DFT results

rhombohedral Al4C3, -0.5% uniaxial strain parallel to [1-100]; DFT-r2SCAN (remark: without LO-TO splitting); highest optical phonon frequency at Γ 886 cm^-1; vs experiment: unstrained Al4C3 (R-3m): highest zone-centre phonon = 864.4 cm⁻¹ (powder, Raman)
cadmium indium sulfide (CdIn2S4) (I-42m), keeping the CdIn2Se4 lattice; DFT-r2SCAN (remark: without LO-TO splitting); highest optical phonon frequency at Γ 293 cm^-1; vs experiment: unstrained CdIn2S4 (spinel, Fd-3m): highest zone-centre phonon = 366 cm⁻¹ (300 K, A1g, Raman)
RhIr7 (Fm-3m); BEEF-vdW (remark: without LO-TO splitting); highest optical phonon frequency at Γ 210 cm^-1
In2PN (P3m1); DFT-r2SCAN (remark: without LO-TO splitting); highest optical phonon frequency at Γ 545 cm^-1
Pd-Pt-Ag-Ga compound PdPtAgGa (I4/mmm), -1% (001) biaxial strain; MACE-MPA-0 (machine-learned potential) (remark: without LO-TO splitting); highest optical phonon frequency at Γ 193 cm^-1
Al5AsN4 (I-4m2); DFT-r2SCAN (remark: without LO-TO splitting); highest optical phonon frequency at Γ 759 cm^-1
indium bismuth oxide (InBiO2) (P63/mmc), -1.2% (11-20) biaxial strain; DFT-PBEsol (remark: without LO-TO splitting); highest optical phonon frequency at Γ 524 cm^-1
lead chloride (PbCl2) (P21/m), +1.5% (100) biaxial strain; DFT-r2SCAN (remark: without LO-TO splitting); highest optical phonon frequency at Γ 190 cm^-1
AcK2SbSe4 (P2/m); DFT-PBEsol (remark: without LO-TO splitting); highest optical phonon frequency at Γ 164 cm^-1
BaSrPb4Te6 (C2/m); DFT-r2SCAN (remark: without LO-TO splitting); highest optical phonon frequency at Γ 143 cm^-1
francium lutetium silver bromide (Fr2LuAgBr6) (Fm-3m), ε = +1.5% along [110], all other strain components zero; DFT-r2SCAN (remark: without LO-TO splitting); highest optical phonon frequency at Γ 179 cm^-1
BiOSbSr4 (I4mm); DFT-PBEsol (remark: without LO-TO splitting); highest optical phonon frequency at Γ 280 cm^-1